DFT results

double perovskite Cs$_2$NaScCl$_6$ [Fm$\bar{3}$m], Ti$_{\mathrm{Sc}}$ defect, substituted fraction x = 1/4 by DFT (PBEsol) => theoretical largest gap near E$_F$ 2.944 eV, theoretical electronic gap between occupied and empty levels 0.000 eV
orthorhombic Pd$_3$P [Pnma] by DFT (PBEsol) => cell volume per atom 14.3 Å³/atom; vs experiment: volume 14.35 Å³/atom (diffraction)
HfCoNiSi2 [I-4m2], (100) surface, 3.7 Å film by DFT (PBEsol) => DOS within ~0.2 eV of E$_F$ 0.625 states/eV per atom
tetragonal Fe$_3$O$_4$ [I4$_1$/amd], Ni$_{\mathrm{Fe}}$ defect (4-fold site), substituted fraction x = 1/12 by DFT (PBE) (remark: not the ground state; doubtful) => unit cell dimension a 5.986 Å, lattice parameter c 8.453 Å, average of the 4 shortest interatomic distances from the doping site 1.909 Å, ΔV$_{atom}$/V$_{atom}$ -1.956 %
orthorhombic HfMoC [Pnma], V$_{\mathrm{Hf}}^{×}$ defect, 24-atom host supercell by DFT (PBE) => DOS within ~0.4 eV of E$_F$ 0.590 states/eV per atom
zinc-blende CdTe by PBE+D4 => bulk elastic modulus 40 GPa; vs experiment: bulk modulus 42.4 GPa (zincblende)
CdI2-type PtO$_2$ by DFT-LDA => direction-averaged hole mass m$_h$ (harmonic mean) 2.362 m_0
monoclinic InAlO$_3$ [Cm] by DFT (PBEsol) => average distance between In and its 4 nearest neighbours 2.108 Å
Ga2NAs [Pmn21], (100) surface, 5.4 Å film by DFT (r2SCAN) => surface energy 0.81 J/m^2
monoclinic BiSb$_3$Se$_3$Te$_3$ [Cm], V$_{\mathrm{Te}}^{×}$ defect (site 3 of 3), 30-atom supercell, referenced to the pure elements by DFT-LDA (remark: doubtful: it includes the strain energy of another functional's geometry) => formation energy E$_f$ 1.65 eV
hexagonal WSeTe [P6$_3$mc], isolated sheet, 4L by DFT-LDA (remark: doubtful) => valence band maximum below the vacuum level 5.57 eV
BaSnS$_2$, (010) thin film, roughly 12 angstroms thick by DFT (PBEsol) => theoretical min. direct gap 1.800 eV
Si$_3$N$_4$, (0001) thin film, roughly 7 angstroms thick by revPBE+D3(BJ) => valence band maximum below the vacuum level 5.50 eV
PdZrWS6 [Cm], sheet, 1 layer by PBE+D3(BJ) => DOS within ~0.2 eV of E$_F$ 0.227 states/eV per atom
hexagonal Li$_3$P, Si$_{\mathrm{P}}$ defect, substituted fraction x = 1/6 by DFT (r2SCAN) (remark: doubtful) => theoretical largest gap near E$_F$ 0.686 eV
trigonal ordered HfSe$_{1.5}$S$_{0.5}$ [P$\bar{3}$m1] by DFT (PBE) => electron band mass 0.39 m_0